1T-PtS2: calculated and measured properties

Density: calculated: r2SCAN+D3(BJ) 7.743 g/cm³; optB86b-vdW 7.86 g/cm³; r2SCANh 6.94 g/cm³; r2SCAN+D4 7.58 g/cm³; HSE06+D3 7.77 g/cm³; rev-vdW-DF2 7.86 g/cm³; r2SCAN+rVV10 7.68 g/cm³; rVV10 7.511 g/cm³; r2SCAN 7.03 g/cm³; optB88-vdW 7.56 g/cm³ | expt.: 7.85 g/cm³ (300 K); 7.66 g/cm³ (hexagonal, powder)
Volume: calculated: PBEsol 17.56 Å³/atom; MACE-MPA-0 (a learned potential that was trained on PBE), at its own relaxed structure and not DFT's 20.71 Å³/atom; r2SCAN+D4 18.93 Å³/atom; r2SCAN-L 20.42 Å³/atom; BEEF-vdW 21.74 Å³/atom; r2SCAN+D3(BJ)-ATM+SOC 19.02 Å³/atom; vdW-DF3-opt2 18.01 Å³/atom; vdW-DF2 21.38 Å³/atom; r2SCAN 20.4 Å³/atom; r2SCAN+D3(BJ) 18.53 Å³/atom; LDA 16.51 Å³/atom; HSE06+D3(BJ) 16.91 Å³/atom; HSE06+D3 18.46 Å³/atom; MACE-MPA-0+D3(BJ) (machine-learned potential) 18.27 Å³/atom | expt.: 18.26 Å³/atom (diffraction)
Thermal expansion at 300 K: calculated: r2SCAN+rVV10 11 10⁻⁶/K | expt.: 37 10⁻⁶/K (Cd(OH)2 type, powder, along c, 293 to 523 K, high-temperature X-ray diffraction); 2.3 10⁻⁶/K (Cd(OH)2 type, powder, along a, 293 to 835 K, high-temperature X-ray diffraction)
Lattice constant a: calculated: vdW-DF-cx 3.578 Å; LDA 3.563 Å; r2SCAN 3.548 Å; rev-vdW-DF2 3.587 Å; optB86b-vdW 3.584 Å; r2SCAN0 3.511 Å; r2SCANh 3.532 Å; revPBE+D3 3.573 Å; r2SCAN+D3(BJ) 3.552 Å; PBEsol 3.57 Å; rVV10 3.625 Å; optB88-vdW 3.598 Å; r2SCAN-L 3.564 Å; LAK 3.581 Å | expt.: 3.55 Å (CdI2 type (C6)); 3.543 Å (Cd(OH)2 type, 293 K, X-ray powder diffraction); 3.54 Å (CdI2 type (C6))
Formation energy: calculated: rev-vdW-DF2 -0.412 eV/atom; PBEsol -0.427 eV/atom; SCAN -0.533 eV/atom; vdW-DF-cx -0.636 eV/atom; BEEF-vdW, with its ensemble's spread -0.321 eV/atom; r2SCAN, corrected for spin-orbit coupling -0.454 eV/atom; PBE+D3 -0.393 eV/atom; PET-MAD (a learned potential that was trained on r2SCAN), at its own relaxed structure and not DFT's -0.458 eV/atom; LDA -0.475 eV/atom; LAK -0.431 eV/atom; BEEF-vdW -0.321 eV/atom; r2SCANh -0.472 eV/atom; revPBE+D3 -0.408 eV/atom; r2SCAN -0.45 eV/atom | expt.: -108.8 kJ/mol, or -0.3759 eV/atom (formation enthalpy)
Lattice constant c: calculated: HSE06+D3 5.12 Å; r2SCAN0 5.818 Å; r2SCAN+D3(BJ) 5.088 Å; LDA 4.523 Å; revPBE+D3 4.447 Å; r2SCAN 5.61 Å; rVV10 5.013 Å; LAK 5.613 Å; r2SCAN-L 5.57 Å; vdW-DF2 5.478 Å; PBEsol 4.768 Å; vdW-DF-cx 4.751 Å; BEEF-vdW 5.862 Å; OFR2 5.289 Å | expt.: 5.029 Å (CdI2 type); 5.039 Å (Cd(OH)2 type, 293 K, X-ray powder diffraction)